compound & space group & case & method & remark & calculated max. energy gap near E$_F$ [eV] & calculated gap between the highest occupied and lowest unoccupied levels [eV] & experiment \\
\hline
Li$_8$I$_7$Br & #139 & distant pair & AM05 & - & 4.151 & 4.151 & - \\
Ga$_3$Nb$_3$N$_8$ & #174 & - & HSE06@PBE & doubtful & 2.034 & 2.034 & - \\
Al$_4$Te$_2$SeS & #6 & at a (100) biaxial strain of +0.5%, indices referred to the ordered structure's axes & PBEsol+SOC & - & 1.306 & 1.306 & - \\
Sn$_7$ZnO$_8$ & #25 & - & r2SCAN+D3(BJ) & - & 0.837 & 0.837 & - \\
Y$_4$MgZnS$_8$ & #216 & - & r2SCAN & - & 1.609 & 1.609 & - \\
NaV$_3$O$_8$ (sodium trivanadate) & #11 & - & PBE & - & 1.603 & 1.603 & - \\
MgZnO2 & R3m & under +0.8% of biaxial strain in the (0001) plane ({111} on the underlying cubic axes) & PBE & - & 1.605 & 1.605 & MgZnO2 (alloy, P63mc): band gap 4.5 eV (film) \\
ZnInAlS$_4$ & #160 & - & HSE06@PBE & - & 2.280 & 2.280 & - \\